Calculations on monoclinic Al3In3SbP5 [Cm] with HSE06 yield a calculated band gap of 2.06 eV.
With GW (G₀W₀@PBEsol), we obtain for orthorhombic Pt3Cs2S4 [Fmmm] a calculated band gap of 2.54 eV.
With r2SCAN, we obtain for ilmenite-type SnMgO3 [R-3] a calculated band gap of 3.53 eV. Measurements on SnMgO3 (phase not stated) find an optical gap of 3.38 eV (film, direct allowed, spray-deposited from 1:1 Mg:Sn solution, annealed at 500 C, Tauc plot).
With HSE06@PBE, we obtain for a (0001)-oriented surface of hexagonal Na3Sb (14.3 Å slab) a calculated band gap of 1.08 eV. In experiments on Na3Sb (hexagonal, P63/mmc), the band gap is 1.1 eV (n-type photocathode).
With PBE+D3(BJ), we obtain for Bi4S4BrCl3 [Pm] a calculated band gap of 1.82 eV.
Calculations on orthorhombic In2NAs [Pmn21] with HSE03 (remark: doubtful: the step to a band edge, which was taken from another method's bands, may not hold here) yield a calculated band gap of 0.00 eV.
With PBE+D3(BJ), we obtain for a 2D form of hexagonal InS [P63/mmc] (2-layer slab) a calculated band gap of 1.39 eV. In the lab, bulk InS (Pnnm) shows a band gap of 1.9 eV (single crystal, 300 K, optical measurements).
With PBEsol, we obtain for monoclinic LaYGe2O7 [C2] a calculated band gap of 3.90 eV.